DFT results

Bi3ScO6 [Ia-3] / DD-r²SCANH with spin-orbit coupling / theoretical band gap E$_g$ 3.29 eV
orthorhombic W$_3$Ta$_4$Ti [Pmmm] / GGA-PBEsol / heat of formation -0.06 eV per atom
cubic Be$_7$Cd$_{24}$BiSe$_{32}$ [P$\bar{4}$3m] / HSE / theoretical band gap E$_g$ 0.00 eV
Ba2S3 [I41md] / HSE / heat of formation -1.82 eV per atom
orthorhombic GaNi$_5$Fe$_2$ [Cmmm] / r²SCAN / K$_0$ 191 GPa
AgGeSiAs3 [Cm] / HSE / theoretical band gap E$_g$ 0.00 eV
orthorhombic Zr$_4$Sr$_{23}$BaO$_{32}$ [Cmmm] / r²SCAN0 / theoretical band gap E$_g$ 6.13 eV
orthorhombic Ta$_2$Ge [Pnma] / r²SCAN / density ρ 14.28 g cm⁻³ / energy above the lowest-energy combination of other phases 6 meV per atom / E$_{coh}$ per atom 6.93 eV per atom / N(E$_F$) 0.33 per eV per atom
orthorhombic Ir$_3$B$_2$ [Fdd2], Au as a dilute alloying solute / r²SCAN / ΔH$_{sol}$(Au on Ir site) 0.98 eV / E$_{sol}$(Au_Ir) at the solubility limit 0.98 eV / Au_Ir defect relaxation volume ΔV$_{rel}$ 2.5 Å3
murdochite-type Ni6MnO8 [Fm-3m], (111) surface / r²SCAN+U / surface formation energy 2.11 J m⁻²
monoclinic InAsTe$_3$ [P2$_1$/c] / HSE / theoretical minimum direct energy gap 1.33 eV / theoretical fundamental gap including spin–orbit effects 1.12 eV
monoclinic Ge$_3$F$_8$ [P2$_1$/c], P-on-Ge substitution / the study of a defect in HSE06 (with r²SCAN+rVV10's lattice and size correction) / HSE06 donor ionization energy 1.88 eV / HSE06 acceptor ionisation energy of the defect, measured from the top of the valence band 4.05 eV / HSE06 depth of the defect's deepest level from the nearer band edge 1.88 eV
trigonal Ca$_3$N$_2$ (calcium nitride) [P$\bar{3}$m1], (0001)-oriented surface / r²SCAN / E$_{vac}$ − E$_{VBM}$ 2.26 eV
CuCrO2 [R-3m] / r²SCAN+U+rVV10 / V/N 10.8 Å³/atom [experimental value: volume 10.91 Å³/atom (diffraction)]
orthorhombic Sr$_2$Ge (distrontium germanide) [Pnma], (010)-oriented surface, atoms: as cut / HSE06, as a correction to r²SCAN+rVV10 / HSE06-calculated ionization energy (IE) 3.46 eV / E$_{vac}$ − E$_C$ (HSE06) 2.72 eV
orthorhombic TiGeO$_4$ [Cmmm], neutral missing O atom / r²SCAN (remark: unsure) / vacancy-induced change in total magnetic moment 0.00 μB
CaMnGeO4 [Pnma] / HSE / magnetization M 0.00 μ_B/atom
Ca3Al2As4 [C2/c] / r²SCAN+rVV10 / magnetization M 0.00 μ_B/atom
rhombohedral ZnSiBiSb(11$\bar{2}$0) surface [R3m] / r²SCAN+rVV10 / surface formation energy 0.47 J m⁻²
Ag2BeGeS4 [I-4] / r²SCAN+rVV10 / V/N 19.5 Å³/atom
orthorhombic CdAg$_2$GeS$_4$ [Pna2$_1$] / r²SCAN / G-modulus 16 GPa / Young modulus 43 GPa
monoclinic Bi$_2$Ba$_2$O$_5$ [P2$_1$/c] / r²SCAN+rVV10 / heat of formation -2.16 eV per atom
hexagonal Zr$_2$SiN [P6$_3$/mmc] / r²SCANh / heat of formation -1.25 eV per atom
tetragonal Hf$_2$Si (dihafnium silicide) [I4/mcm] / GGA-PBEsol / G-modulus 105 GPa / Young modulus 255 GPa